{"formula": "CdS", "sg": "Pmmn, No. 59", "xc": "GGA-PBEsol", "volume per atom [A^3/atom]": 27.1, "experiment": "CdS (F-43m): volume 24.81 Å³/atom (diffraction)"}
{"formula": "Mg6In2Ga", "sg": "P-62m", "xc": "PET-OMat-S (machine-learned potential)", "volume per atom [A^3/atom]": 22.2}
{"formula": "Ir₄Ni", "sg": "I4/m, No. 87", "xc": "GGA-PBEsol", "volume per atom [A^3/atom]": 13.4}
{"formula": "Ti5Pd", "sg": "Cmmm", "xc": "MEAM (force field)", "volume per atom [A^3/atom]": 16.7}
{"formula": "CsS₃", "sg": "P1̄, No. 2", "xc": "r²SCAN", "volume per atom [A^3/atom]": 31.8, "experiment": "volume 30.64 Å³/atom (diffraction)"}
{"formula": "In₂Se", "sg": "Cmcm, No. 63", "xc": "r²SCAN", "volume per atom [A^3/atom]": 26.8}
{"formula": "TiCrAl₄Ga₂", "sg": "P4/mmm, No. 123", "xc": "MACE-MPA-0 (machine-learned potential)", "volume per atom [A^3/atom]": 15.0}
{"formula": "TiFeSi", "sg": "Pnma, No. 62", "xc": "vdW-DF3-opt2", "volume per atom [A^3/atom]": 12.9, "experiment": "TiFeSi (Ima2): volume 13.23 Å³/atom (diffraction)"}
{"formula": "LaMnFeSi₂", "sg": "I4̄m2, No. 119", "xc": "PET-OMat-S (machine-learned potential)", "volume per atom [A^3/atom]": 16.8}
{"formula": "Y₃Al₃In₂N₈", "sg": "P2/m, No. 10", "xc": "mBEEF", "volume per atom [A^3/atom]": 12.2}
{"formula": "MgHg₄Se₃STe", "sg": "C222₁, No. 20", "xc": "SevenNet-0+D3(BJ) (machine-learned potential)", "volume per atom [A^3/atom]": 29.0}
{"formula": "ScIrSn", "sg": "P6̄2m, No. 189", "xc": "r²SCAN", "volume per atom [A^3/atom]": 18.8}
{"formula": "Ga₂PSb", "sg": "Pmc2₁, No. 26", "xc": "r²SCAN", "volume per atom [A^3/atom]": 24.2}
{"formula": "SrIrZn₂", "sg": "R3̄m, No. 166", "xc": "PET-OMAD-S (machine-learned potential)", "volume per atom [A^3/atom]": 20.9}
{"formula": "Y₃Ga₂Sn₂", "sg": "C2/m, No. 12", "xc": "GGA-PBEsol", "volume per atom [A^3/atom]": 23.9}
{"formula": "LuPdAu₃", "sg": "Cm, No. 8", "xc": "GGA-PBEsol", "volume per atom [A^3/atom]": 17.5}
{"formula": "NbMo₂Pt₂Si₆", "sg": "Cm, No. 8", "xc": "r2SCAN+SOC", "volume per atom [A^3/atom]": 14.4}
{"formula": "Y₂Ni₆Al₃Tl", "sg": "C2/m, No. 12", "xc": "r²SCAN", "volume per atom [A^3/atom]": 15.4}
{"formula": "Sc₄SnBi", "sg": "Imma, No. 74", "xc": "GGA-PBEsol", "volume per atom [A^3/atom]": 23.4}
{"formula": "Zr2TiSi2", "sg": "P4/mbm", "xc": "r²SCAN", "volume per atom [A^3/atom]": 17.7}
{"formula": "WPt₃Cu₂", "sg": "P4/mmm, No. 123", "xc": "PET-OMAD-S (machine-learned potential)", "volume per atom [A^3/atom]": 13.9}
{"formula": "ZrTa₂WC₄", "sg": "C2/m, No. 12", "xc": "BEEF-vdW", "volume per atom [A^3/atom]": 11.4}
{"formula": "RuRhCo", "sg": "I4mm, No. 107", "xc": "PET-OMat-S (machine-learned potential)", "volume per atom [A^3/atom]": 12.9}
{"formula": "Hf₂MnAu₉", "sg": "P4/mmm, No. 123", "xc": "GGA-PBEsol", "volume per atom [A^3/atom]": 17.5}
{"formula": "IrCo₂Ag", "sg": "R3̄m, No. 166", "xc": "r²SCAN", "volume per atom [A^3/atom]": 13.4}
{"formula": "BaAlSiH", "sg": "P3m1, No. 156", "xc": "PET-MAD-S 1.6 (machine-learned potential)", "volume per atom [A^3/atom]": 21.2}
{"formula": "Ta₄RhGa", "sg": "I422, No. 97", "xc": "r²SCAN", "volume per atom [A^3/atom]": 16.9}
{"formula": "Ni₉Ga₃BC₂", "sg": "P3̄m1, No. 164", "xc": "r²SCAN", "volume per atom [A^3/atom]": 10.6}
{"formula": "RhPt4", "sg": "R-3m", "xc": "r²SCAN", "volume per atom [A^3/atom]": 15.0}
{"formula": "CaZrO₃", "sg": "I4/mcm, No. 140", "xc": "TM", "volume per atom [A^3/atom]": 13.2, "experiment": "CaZrO3 (Pm-3m): volume 12.99 Å³/atom (diffraction)"}
{"formula": "CaCo₂SiP", "sg": "I4mm, No. 107", "xc": "r²SCAN", "volume per atom [A^3/atom]": 14.2}
{"formula": "Mg₂GeSiN₄", "sg": "Pmn2₁, No. 31", "xc": "PET-OMAD-S (machine-learned potential)", "volume per atom [A^3/atom]": 11.2}